DFT results

P63/mmc Re(10-10) on P21/c ZrO2(110) was studied in r2SCAN+rVV10 (remark: this method failed a lab check: work of separation), where its work per unit area to separate the interface into two free surfaces equals 2.04 J/m2.
the Zr(0001)/ML PtTe2 junction was studied in r2SCAN+rVV10 with HSE06 band edges (remark: the sheet didn't stay whole; this method failed a lab check: a barrier's change between two contacts, against spectra), where its n-type SBH equals 1.08 eV and its p-type SBH equals -0.428 eV.
P63/mmc Re(0001) on F-43m VFeSb(110) was studied in r2SCAN+rVV10 with HSE06 band edges (remark: this method failed a lab check: a barrier's change between two metals on one substrate), where its n-type SBH equals 0.536 eV and its p-type SBH equals 0.909 eV.
Within r2SCAN+rVV10, the KTaO3(110)/CuInSe2(110) interface is found to have a work per unit area to separate the interface into two free surfaces of 0.909 J/m2, a shortest distance across the interface of 2.20 Å and an interface dipole Δ of -0.622 eV.
Within r2SCAN+rVV10, the Gd2BiO2(001)/BaSrTi2O6(110) [perovskite (100)] interface is found to have a shortest distance across the interface of 2.60 Å and an interface dipole Δ of -0.114 eV.
Within dielectric-dependent PBE0, a-Ge0.7Zr0.3O2 deposited on 4H-SiC (remark: a learned potential made the glass) is found to have a calculated band-gap energy of the gate insulator of 6.34 eV.
Within r2SCAN+rVV10, the Mo3B2(201)/Cu(110) interface is found to have a work per unit area to separate the interface into two free surfaces of 3.90 J/m2, a shortest distance across the interface of 1.96 Å and a junction contact potential of 0.215 eV.
Within r2SCAN+rVV10, the YB12(100)/La2TiO5(001) interface (remark: this method failed a lab check: work of separation) is found to have a work per unit area to separate the interface into two free surfaces of 1.65 J/m2.
Within r2SCAN+rVV10, P42/mbc PdSe(001) on P4/nmm CaHBr(001) is found to have a work per unit area to separate the interface into two free surfaces of 0.357 J/m2, a shortest distance across the interface of 2.68 Å and an interface dipole Δ of 0.598 eV.
Sr2NBr(10-14) on a CdP2(100) substrate was studied in r2SCAN+rVV10 with HSE06 band edges, where its valence-band edge of Sr2NBr above that of CdP2 equals -0.411 eV and its conduction-band edge of Sr2NBr above that of CdP2 equals 0.350 eV.
Within the RPA on formation and cohesion (on r2SCAN's orbitals), rock-salt thorium monocarbide [#225] is found to have a formation energy E_f at the RPA level of -0.39 eV/atom. As measured, it has a formation enthalpy of -123.8 kJ/mol (298 K, standard enthalpy of formation).
Within dielectric-dependent PBE0, a-Al2Ba2O5 deposited on 4H-SiC (remark: a learned potential made the glass) is found to have a calculated band-gap energy of the gate insulator of 5.55 eV.